First-principles data

Crystal	Space group	System	Functional	Remark	Result	experimental value
SiH3Cl	P21/c	-	r2SCAN+D4	-	theoretical bandgap 5.98 eV	-
B2O4Sr	No. 60	-	G₀W₀@r2SCAN	-	minimum direct G0W0 band gap (r2SCAN starting point) 8.32 eV; direct QP gap minus fundamental QP gap (G_0W_0 from r2SCAN) 0.08 eV	-
BiMgO2Br	P21/m	-	vdW-DF3-opt2	-	net spin moment 0.00 μB/atom	-
F2FeGaO2	No. 109	-	r2SCAN+U	-	net spin moment 0.00 μB/atom	-
CuHfIn	No. 216	-	DFT-PBE	-	ρ_calc 9.89 g/cm3; energy relative to the most stable decomposition products 57 meV per atom; E_coh per atom 4.22 eV per atom; electronic DOS g(E_F) 0.126 per eV per atom	-
Cr4Fe2S7Te	No. 160	-	DFT-r2SCAN	-	maximum atomic magnetic moment μ_max 3.29 μ_B; volume magnetization μ_0M 0.18 T	-
F6FeIn	No. 74	-	r2SCAN+U	-	theoretical min. direct gap 4.01 eV	-
HgIBr	Cm	-	DFT-HSE06	-	theoretical min. direct gap 3.02 eV	HgIBr (alloy, Cmc21): band gap = 2.7 eV (approximate absorption edge from UV-vis diffuse reflectance)
O7TiV2	No. 194	-	DFT-r2SCAN	-	atomic volume 18.0 Å³/atom	-
CaO6Sr2W	No. 44	-	DFT-r2SCAN	-	net spin moment 0.00 μB/atom	-
CCaMn2Si2	No. 123	-	DFT-r2SCAN	-	net spin moment 0.00 μB/atom	-
InTiReO7	R3	-	DFT-r2SCAN	-	ρ_calc 3.80 g/cm3; energy relative to the most stable decomposition products 152 meV per atom; E_coh per atom 5.52 eV per atom	-
Br4O2Rb6	No. 15	-	r2SCAN+rVV10	-	atomic volume 33.8 Å³/atom	-
In2Se3	Cc	gap: G0W0, wavelength: 589, thickness: 500	r2SCAN with independent particles and G0W0's gap, at long wavelengths	-	n(0) (IPA) 2.53; IPA birefringence Δn(0) in the static limit 0.020	-
Cl6Fe2LiNa	No. 31	-	DFT-HSE06	from a coarse k-mesh	average altermagnetic spin splitting (HSE06) 0.001 eV	-
BaTe2Yb	No. 166	-	DFT-PBE	-	formation energy per atom -1.65 eV per atom	-
CeCoGa	No. 62	-	DFT-r2SCAN	-	maximum atomic magnetic moment μ_max 1.07 μ_B; modulus of the electron spin polarization P(E_F) 22 %	-
EuPdSi	No. 198	-	DFT-r2SCAN	-	atomic volume 22.1 Å³/atom	-
Ba3Ni2TaO9	Cm	-	r2SCAN+U	-	maximum atomic magnetic moment μ_max 2.02 μ_B; volume magnetization μ_0M 0.17 T	-
YHfOsIr	P4mm	-	DFT-PBE	-	formation energy per atom -0.64 eV per atom	-
GeMn2Rh	No. 216	-	DFT-r2SCAN	the magnetic order is undecided	net spin moment 0.08 μB/atom	-
Rb3S4Sb	No. 36	-	DFT-r2SCAN	-	ρ_calc 3.17 g/cm3; energy relative to the most stable decomposition products 12 meV per atom; E_coh per atom 3.14 eV per atom	-
FNa2O5TaTi	No. 7	-	DFT-r2SCAN	-	net spin moment 0.00 μB/atom	-
AsScSm	No. 129	-	DFT-PBE	4f levels left out	theoretical bandgap 0.00 eV	-
KCu3S2	P63/mmc	-	DFT-HSE06	-	theoretical bandgap 2.41 eV	KCu3S2 (C2/m): band gap = 1.46 eV (powder, UV-vis absorption)
Cl3F2HS3	No. 1	no spin	r2SCAN+D4	-	formation energy per atom -0.64 eV per atom	-
BHf3Si3Ta2	No. 193	-	DFT-r2SCAN	-	formation energy per atom -0.84 eV per atom	-
B3Ca5FO9	No. 8	-	DFT-r2SCAN	-	net spin moment 0.00 μB/atom	-
CrKS2	No. 166	-	r2SCAN+rVV10	-	atomic volume 20.1 Å³/atom	volume = 19.99 Å³/atom (diffraction)
ClSSc	No. 59	-	DFT-PBE	-	formation energy per atom -2.05 eV per atom	-
CsCl-type MnNi	-	-	DFT-r2SCAN	-	maximum atomic magnetic moment μ_max 3.78 μ_B; volume magnetization μ_0M 2.25 T; modulus of the electron spin polarization P(E_F) 39 %; energetic preference for ferromagnetism over the lowest-lying alternative ordering 138.6 meV per magnetic atom	-
B2BiF3O3	No. 1	-	HSE06 with spin-orbit coupling	-	theoretical bandgap 5.00 eV	-